Calculations on Ru<sub>2</sub>CuAl<sub>6</sub> in C2/m with optB88-vdW yield an average DOS within approximately ±0.2 eV of the Fermi level of 0.212 states/eV per atom.

Calculations on CuBiTeSe in Pmc2<sub>1</sub> (+3% isotropic strain within the (100) plane) with PBEsol (remark: doubtful) yield an average DOS within approximately ±0.2 eV of the Fermi level of 0.230 states/eV per atom.

With PBEsol, we obtain for NiAg<sub>3</sub> in P4/mmm (-0.5% uniaxial strain parallel to [110]) (remark: doubtful) an average DOS within approximately ±0.2 eV of the Fermi level of 0.557 states/eV per atom.

Calculations on Ta<sub>2</sub>VC<sub>3</sub> in P-3m1 with PBE yield an average DOS within approximately ±0.2 eV of the Fermi level of 0.406 states/eV per atom.

Calculations on ZnRuP2 in R3m with MS2 yield an average DOS within approximately ±0.2 eV of the Fermi level of 0.684 states/eV per atom and an average band velocity magnitude at E<sub>F</sub> of 3.789 10⁵ m/s.

With PBE, we obtain for Hf<sub>2</sub>AgCd in P4mm (+3% isotropic strain within the (001) plane) (remark: doubtful) an average DOS within approximately ±0.2 eV of the Fermi level of 0.297 states/eV per atom.

With optB88-vdW, we obtain for B20 PtAl (remark: doubtful) an average DOS within approximately ±0.2 eV of the Fermi level of 0.184 states/eV per atom.

With PBE, we obtain for FeRu in P4/mmm (-1% uniaxial strain parallel to [100]) (remark: doubtful) an average DOS within approximately ±0.2 eV of the Fermi level of 1.427 states/eV per atom, an average band velocity magnitude at E<sub>F</sub> of 4.256 10⁵ m/s, a strain energy per atom of 2.051 meV atom⁻¹ and a uniaxial normal stress (compression negative) of -5.249 GPa.

Calculations on L10 NiFe in P4/mmm with r2SCAN yield an average DOS within approximately ±0.2 eV of the Fermi level of 0.592 states/eV per atom, an average band velocity magnitude at E<sub>F</sub> of 5.368 10⁵ m/s, a spin polarisation near the Fermi level of -55.93 % and a largest single-site spin moment (m<sub>max</sub>) of 2.930 Bohr magnetons. As measured, NiFe (alloy, Fm-3m) has an ordered moment of 2.6 μB (for Fe, neutron diffuse scattering).

With PBEsol, we obtain for Zr<sub>4</sub>InAlN<sub>2</sub> in P-6m2 (+2% equibiaxial strain in (0001), other strain components zero) an average DOS within approximately ±0.2 eV of the Fermi level of 0.391 states/eV per atom, a strain energy per atom of 13.16 meV atom⁻¹ and an average in-plane stress (tensile positive) of 6.388 GPa.

Calculations on B2 MgAu in Pm-3m with r2SCAN+D3(BJ) yield an average DOS within approximately ±0.2 eV of the Fermi level of 0.265 states/eV per atom and an average band velocity magnitude at E<sub>F</sub> of 14.09 10⁵ m/s.

With r2SCAN, we obtain for MnCo2Pd in P4mm (+3% uniaxial strain along [110]) an average DOS within approximately ±0.2 eV of the Fermi level of 0.677 states/eV per atom, an average band velocity magnitude at E<sub>F</sub> of 3.233 10⁵ m/s, a spin polarisation near the Fermi level of -59.05 % and a largest single-site spin moment (m<sub>max</sub>) of 3.736 Bohr magnetons.

With PBE, we obtain for SbGaSeTe<sub>2</sub> in R3m an average DOS within approximately ±0.2 eV of the Fermi level of 0.175 states/eV per atom.

With rev-vdW-DF2, we obtain for WReS<sub>2</sub>Se<sub>2</sub> in P3m1 an average DOS within approximately ±0.2 eV of the Fermi level of 0.525 states/eV per atom.

Calculations on NbTa in R-3m (with the lattice vectors of NbMo) with WC yield an average DOS within approximately ±0.2 eV of the Fermi level of 1.176 states/eV per atom.

With r2SCAN+D3(BJ), we obtain for TbAl<sub>4</sub> in Imma an average DOS within approximately ±0.2 eV of the Fermi level of 0.556 states/eV per atom, a spin polarisation near the Fermi level of -50.99 % and a largest single-site spin moment (m<sub>max</sub>) of 6.056 Bohr magnetons.

Calculations on HfN in P63/mmc with PBEsol yield an average DOS within approximately ±0.2 eV of the Fermi level of 0.388 states/eV per atom and an average band velocity magnitude at E<sub>F</sub> of 4.922 10⁵ m/s.

Calculations on Fe2Co2PtNi in Amm2 with PBEsol yield an average DOS within approximately ±0.2 eV of the Fermi level of 0.894 states/eV per atom, a spin polarisation near the Fermi level of -51.13 % and a largest single-site spin moment (m<sub>max</sub>) of 2.726 Bohr magnetons.

With PBEsol, we obtain for Ga<sub>2</sub>TeS in R-3m (+1% equibiaxial strain in (10-10), other strain components zero) an average DOS within approximately ±0.2 eV of the Fermi level of 0.428 states/eV per atom, an average band velocity magnitude at E<sub>F</sub> of 8.362 10⁵ m/s, a strain energy per atom of 1.633 meV atom⁻¹ and an average in-plane stress (tensile positive) of 1.387 GPa.

Calculations on Ti<sub>2</sub>NbPt in Fm-3m with r2SCAN yield an average DOS within approximately ±0.2 eV of the Fermi level of 1.020 states/eV per atom, an average band velocity magnitude at E<sub>F</sub> of 2.825 10⁵ m/s, a Voigt–Reuss–Hill shear modulus of 65.38 GPa, a Young's modulus (Voigt–Reuss–Hill average) of 175.1 GPa, a second-order elastic constant C<sub>11</sub> of 297.5 GPa and a second-order elastic constant C<sub>12</sub> of 123.8 GPa.

With r2SCAN, we obtain for NaCl-type LaAs (-3% isotropic strain within the (001) plane) (remark: doubtful) an average DOS within approximately ±0.2 eV of the Fermi level of 0.053 states/eV per atom.

With LDA (VWN), we obtain for B20 NiSi an average DOS within approximately ±0.2 eV of the Fermi level of 0.346 states/eV per atom.

With LDA, we obtain for CdAlS<sub>2</sub>F in P4/mmm (with the lattice vectors of PbAlS<sub>2</sub>F) an average DOS within approximately ±0.2 eV of the Fermi level of 0.199 states/eV per atom, a Voigt–Reuss–Hill shear modulus of 38.69 GPa, a Young's modulus (Voigt–Reuss–Hill average) of 98.47 GPa, a second-order elastic constant C<sub>11</sub> of 132.7 GPa, a second-order elastic constant C<sub>12</sub> of 70.79 GPa and a second-order elastic constant C<sub>13</sub> of 19.16 GPa.

Calculations on HfZrNbN3 in P3m1 (+1.5% uniaxial strain along [0001]) with PBE yield an average DOS within approximately ±0.2 eV of the Fermi level of 0.352 states/eV per atom and a uniaxial normal stress (compression negative) of 4.531 GPa.